How well do first-principles methods describe PtSn4 (Ccce)?

Band gap: calculated: revPBE 0.00 eV; HSE12s 0.00 eV; r2SCAN+SOC 0.00 eV; rev-vdW-DF2 0.00 eV; revTPSS 0.00 eV; r2SCAN 0.00 eV; rVV10 0.00 eV; MS2 0.00 eV; LAK 0.00 eV; MS-PBEl 0.00 eV; LDA 0.00 eV; PBEsol 0.00 eV; HSE06 0.00 eV; PBE 0.00 eV | measured: 0 eV (orthorhombic PtSn4 type, metallic, no gap)
Debye temperature: calculated: r2SCAN 228 K | measured: 210 K (orthorhombic PtSn4-type, single crystal, calorimetric, specific heat)
Volume: calculated: LDA 22.93 Å³/atom; r2SCAN 23.95 Å³/atom; HSE12s 23.55 Å³/atom; SevenNet-0 (machine-learned potential) 24.81 Å³/atom; PBE 24.78 Å³/atom; revPBE 25.62 Å³/atom; revTPSS 23.28 Å³/atom; rSCAN 23.87 Å³/atom; PET-OMat-S (machine-learned potential) 24.84 Å³/atom; PBEsol 23.44 Å³/atom; LAK 25.56 Å³/atom; MS-B86bl 23.73 Å³/atom; HSE06 23.62 Å³/atom; N12 23.32 Å³/atom | measured: 23.39 Å³/atom (diffraction)
Resistivity at 300 K: calculated: the Boltzmann equation for a metal (on r2SCAN's electron-phonon coupling, with PBEsol's spin-orbit correction) 35.48 μΩ cm | measured: 42 μΩ cm (orthorhombic PtSn4 type, single crystal, 295 K, electrical transport)